At the hybrid DFT (HSE06) level, TlCsF4 (P4/mmm, No. 123) shows a calculated band gap of 3.86 eV. According to DFT (r2SCAN), SrBiO2Cl (Cmmm) has a net magnetic moment of 0.00 μB/atom. At the DFT (r2SCAN) level, AlSrSbTe4 (Pmma, No. 51) shows a calculated band gap of 0.00 eV. At the DFT (r2SCAN) level, NiSiS (Pca21) shows a density of 4.71 g/cm³, an energy above competing phases of 176 meV/atom and a cohesive energy of 4.56 eV/atom. According to DFT (r2SCAN), Ca2MnTe3 (P-3m1) has a density of 4.79 g/cm³, an energy above competing phases of 57 meV/atom and a cohesive energy of 3.79 eV/atom. According to r2SCAN+U, Mo2Fe2Y3O13 (P1, No. 1) has a largest atomic moment of 3.93 μB, a magnetisation of 0.05 T and a lead of parallel spins over the best other order of -53 meV per magnetic atom. According to DFT (r2SCAN), MoLiSe2 (F-43m, No. 216) has a net magnetic moment of 0.00 μB/atom. At the DFT (r2SCAN) level, Ir2MnGe (I4/mmm) shows a formation energy of -0.33 eV/atom. At the DFT-PBE level, CrLiP2S6 (P2/c, No. 13) shows a volume of 23.2 Å³/atom. According to hybrid DFT (HSE06), BiAgS2 (Fd-3m, No. 227) has a volume of 22.4 Å³/atom. Experimentally, BiAgS2 (P-3m1) has a volume of 22.79 Å³/atom (diffraction). At the HSE06+D3 level, Sn2ZnF6 (R3, No. 146) shows a net magnetic moment of 0.00 μB/atom. At the DFT (r2SCAN) level, YbCuSi (P63/mmc) shows a calculated band gap of 0.00 eV. According to DFT (r2SCAN), SnVO5P (P-1, No. 2) has a formation energy of -2.27 eV/atom. At the PBEsol, on the structure from r2SCAN+rVV10 level, LiAlC2N4 (C2/c, No. 15) shows an electronic permittivity in PBEsol of 3.71. At the r2SCAN+U level, rhombohedral FeF3 (R-3c) shows a formation energy of -2.64 eV/atom. Measurements on it find a formation enthalpy of -1020 kJ/mol. At the DFT-PBE level, GaAuHf (P-6m2, No. 187) shows a net magnetic moment of 0.00 μB/atom.